DFT results

Within r2SCAN, Zn4Sr2Ba(100) [Immm, no. 71] (thickness t = 8.8 Å) is found to have a surface energy of 0.58 J/m².

Mg2Zn2Se3Te [Cm] was studied in r2SCAN, where its energy of formation equals -1.05 eV per atom.

Within r²SCAN+D3(BJ), a 2D sheet of ScBr3 [R-3, no. 148] (2 layers thick) is found to have a mean distance to the nearest neighbour of 2.647 Å, a height between the outermost atoms of 9.341 Å and a mean spacing of the layers of 6.291 Å.

A neutral N interstitial in Fe6GaGe [P-6m2] (24-atom cell) was studied in r2SCAN, where its density of states within about 0.4 eV of the Fermi level equals 0.562 states/eV per atom, its spin polarisation near the Fermi level equals -33.19 %, its net spin moment of the cell equals 44.51 μB and its largest spin moment on one atom equals 2.686 μB.

V3C2 [P4/mbm] was studied in HSE06, where its elastic constant C33 equals 569.1 GPa, its elastic constant C44 equals 192.6 GPa, its highest zone-centre vibration of the computed cell equals 633.0 cm⁻¹, its Poisson's ratio (Hill average) equals 0.253, its longitudinal speed of sound in a polycrystal equals 9.436 km/s and its transverse speed of sound in a polycrystal equals 5.424 km/s.

Within Stillinger-Weber (force field), ordered Cd0.8Zn0.2Se [R3m, no. 160] is found to have a shear modulus (Hill average) of 30.35 GPa, a Young's modulus (Hill average) of 77.15 GPa, an elastic constant C11 of 103.8 GPa, an elastic constant C12 of 37.13 GPa, an elastic constant C13 of 31.54 GPa and an elastic constant C33 of 97.69 GPa.

MgCN2(11-20) [R-3m, no. 166] (thickness t = 9.8 Å) was studied in PET-OMat-S (machine-learned potential), where its surface energy equals 0.67 J/m².

The (11-20) surface of GaAlAs2 [P-3m1] (11.2 Å film) was studied in HSE06, where its work function equals 5.73 eV.

Within PBEsol+U, double perovskite MoNiBa2O6 [Fm-3m, no. 225] is found to have a largest spin moment on one atom of 1.791 μB. Experiment gives MoNiBa2O6 (Fm-3m) an ordered moment of 2.04 μB (for Ni, by neutron diffraction, on a powder).

A Rh-for-Co substitution (Rh_Co) in AlCo2YC [Cmcm, no. 63] (substitution level 1/12) was studied in optB88-vdW (remark: doubtful: it includes the strain energy of another functional's geometry), where its substitution energy equals -0.48 eV.

A neutral Ga monovacancy (V_Ga) in GaNiLa [P63/mmc, no. 194] (24 atoms per supercell) was studied in HSE06, where its density of states within about 0.4 eV of the Fermi level equals 0.739 states/eV per atom.

A Sb-for-Se substitution (Sb_Se) in plumboselite (Pb3SeO5) (substitution level 1/4) was studied in optB88-vdW, where its net spin moment of the cell equals 0.999 μB and its largest spin moment on one atom equals 0.164 μB.